Compound  Symmetry  Case  Theory  Remark  Result  measured
MnWO4  P2/c, monoclinic  -  revTPSS  -  bulk modulus 131 GPa  bulk modulus = 131 GPa (single crystal, high-pressure single-crystal diffraction of Macavei and Schulz)
CuHg(SeO3)2  P21/c, monoclinic  -  MS2  -  calculated band gap 2.03 eV  -
InAs  -  -  LAK  -  lattice constant a 6.217 Å  a = 6.05 Å (zinc blende)
ThMn12-type TiBe12  -  -  r2SCAN+D3  -  volume 8.3 Å³/atom  -
CuCrO2  R-3m, rhombohedral  -  RPBE  -  isotropic shear modulus 51.8 GPa; isotropic Young's modulus 138 GPa; isotropic Poisson's ratio 0.334; elastic constant C11 189 GPa; elastic constant C12 63.3 GPa; elastic constant C13 116 GPa  C11 = 242 GPa (experimental value quoted from Aktas et al.)
cubic SrTiO3  Pm-3m, cubic  -  BEEF-vdW  -  lattice constant a 3.949 Å  a = 3.89 Å (perovskite, cubic or pseudocubic perovskite cell; oxygen content given as 3-x)
GdMnO3  Pnma, orthorhombic  -  r2SCAN+D4  -  calculated least direct gap 0.12 eV  -
bcc Cr  -  -  optB88-vdW  in its own antiferromagnetic order  net magnetic moment 0.00 μB/atom  -
spinel Na2WO4  -  -  PBE+D3  -  lattice constant a 9.122 Å  a = 9.13 Å (298 K, diffraction)
WB4  P63/mmc, hexagonal  -  AM05  -  isotropic shear modulus 229 GPa; isotropic Young's modulus 552 GPa; isotropic Poisson's ratio 0.205; elastic constant C11 581 GPa; elastic constant C12 132 GPa; elastic constant C13 110 GPa  -
CsB3O5  P212121, orthorhombic  at the r2SCAN geometry  r2SCANh  -  calculated least direct gap 7.01 eV  optical gap = 7.42 eV (absorption edge)
Li4GeS4  Pnma, orthorhombic  -  PBE0  -  volume 18.6 Å³/atom  volume = 18.59 Å³/atom (diffraction)
Ba4Ru3O10  Cmce, orthorhombic  -  LDA  -  elastic constant C33 190 GPa; elastic constant C44 51.8 GPa; elastic constant C66 46.4 GPa  -
Ca2Fe2O5  Pnma  -  r2SCAN  -  cohesive energy 5.50 eV per atom  -
rock-salt EuTe  Fm-3m  -  PBEsol  -  bulk modulus 39 GPa  bulk modulus = 35.7 GPa (77.6 K)
NaB3O5  P21/c, monoclinic  -  r2SCAN  -  lattice constant a 8.910 Å; lattice constant b 11.080 Å; lattice constant c 12.049 Å; cell angle β 90.34 degrees  -
LuSi  Cmcm, orthorhombic  -  rev-vdW-DF2  -  volume 19.8 Å³/atom  -
BaMn2As2  I4/mmm, tetragonal  -  r2SCAN  -  lattice constant a 4.176 Å; lattice constant c 13.508 Å  a = 4.154, c = 13.415 Å (tetragonal ThCr2Si2-type, 10 K, neutron powder diffraction)
CrB-type NbB  Cmcm  -  vdW-DF3-opt2  -  volume 11.3 Å³/atom  volume = 11.39 Å³/atom (diffraction)
CaZnOS  P63mc  -  RPBE  -  calculated band gap 2.69 eV  band gap = 3.7 eV (hexagonal)
low-temperature GeS2  Fdd2, orthorhombic  -  r2SCAN  -  volume 26.9 Å³/atom  volume = 24.82 Å³/atom (diffraction)
A15 Nb3Pb  -  -  r2SCAN+rVV10, corrected for spin-orbit coupling  -  formation energy 0.00 eV/atom  formation enthalpy = -41.6 kJ/mol (high-temperature direct synthesis calorimetry)
Li2B4O7  I41cd, tetragonal  -  HSE06+D3  -  calculated band gap 7.95 eV  optical gap = 7.3 eV (absorption edge)
BeTe  F-43m, cubic  -  BEEF-vdW  -  volume 23.0 Å³/atom  -